Computed values

crystal; symmetry; case; functional; remark; result; observed
MgGeN2; R3m; +0.75% biaxial strain in the (0001) plane; DFT (PBEsol); -; "a-axis length 3.224 angstrom; unit cell dimension c 16.15 angstrom; density 4.282 g/cm³; ⟨d_NN⟩ 1.882 angstrom; shortest Mg–neighbor distance in the first coordination shell 2.000 angstrom; largest Mg–ligand distance in the first coordination shell 2.143 angstrom"; unstrained MgGeN2 (Pna21): density 4.41 g/cm³ (X-ray density, X-ray powder diffraction)
InBr; -; sheet; DFT (PBE); -; calculated bandgap energy 2.40 eV; -
ordered Si0.75Ge0.25O2; C2; -; WC; -; effective mass of electrons 0.61 m_0; -
HfNb2CN2; I4mm; -; DFT-LDA; -; density of states within about 0.2 eV of the Fermi energy 0.305 states/eV per atom; -
Ta2NbWO8; C2/m; +2.4% biaxial strain in the (001) plane; PET-OMat-S (machine-learned potential); doubtful: it relaxed to a cell whose proportions differ from the given one's by over 8%; V/N 12.5 Å^3/atom; -
BiPSTe2; R3m; -; PBE+D3(BJ); -; "density 6.726 g/cm³; ⟨d_NN⟩ 2.813 angstrom; a-axis length 3.996 angstrom; unit cell dimension c 28.23 angstrom; average distance from the P site to its 6 nearest neighbors 2.718 angstrom"; -
ordered Si0.5Ge0.5; Imm2; -2.25% biaxial strain in the (100) plane, other dimensions held; GFN1-xTB (tight binding); -; "E_strained − E_unstrained 14.19 meV per atom; mean in-plane normal stress in the tension-positive convention -4.598 GPa"; -
Li2HfWO6; P4/m; -; r2SCAN meta-GGA; doubtful; effective mass of electrons 0.71 m_0; -
Sn3S4Se2; P-3m1; -1.5% biaxial strain in the (0001) plane; PBE+D3(BJ); -; calculated bandgap energy 0.67 eV; -
Cs2PbSnCl6; P4/m; -1% uniaxial strain along [110]; PET-OMAD-S+D3(BJ) (machine-learned potential); -; "E_strained − E_unstrained 0.379 meV per atom; uniaxial stress (tension positive) -0.373 GPa"; -
TiS2; P-3m1; -; PBE+D3(BJ); -; "a-axis length 3.357 angstrom; unit cell dimension c 5.511 angstrom; density 3.458 g/cm³; ⟨d_NN⟩ 2.408 angstrom; shortest Ti–neighbor distance in the first coordination shell 2.408 angstrom; largest Ti–ligand distance in the first coordination shell 2.408 angstrom"; a = 3.407, c = 5.695 Å (C6, 298 K, Ti1+xS2, x near 0), density 3.242 g/cm³ (CdI2 type, single crystal, measured density)
rock-salt GaN; Fm-3m; -; GFN1-xTB (tight binding); -; V/N 11.0 Å^3/atom; GaN (P63mc): volume 11.52 Å³/atom (diffraction)
Hf3AlC2 MAX phase; -; -; r2SCAN meta-GGA; -; V/N 15.2 Å^3/atom; -
Sr2YInSe5; Cmc21; -; MACE-MPA-0 (machine-learned potential); without LO-TO splitting; highest optical phonon frequency at Γ 251 cm⁻¹; -
CdMnSe2; C2/m; -0.5% biaxial strain in the (010) plane; DFT (PBE); -; magnetic moment 0.00 Bohr magnetons per atom; -
Li4Cl3Br; C2/m; +2.4% biaxial strain in the (010) plane; r2SCAN meta-GGA; -; calculated bandgap energy 6.20 eV; -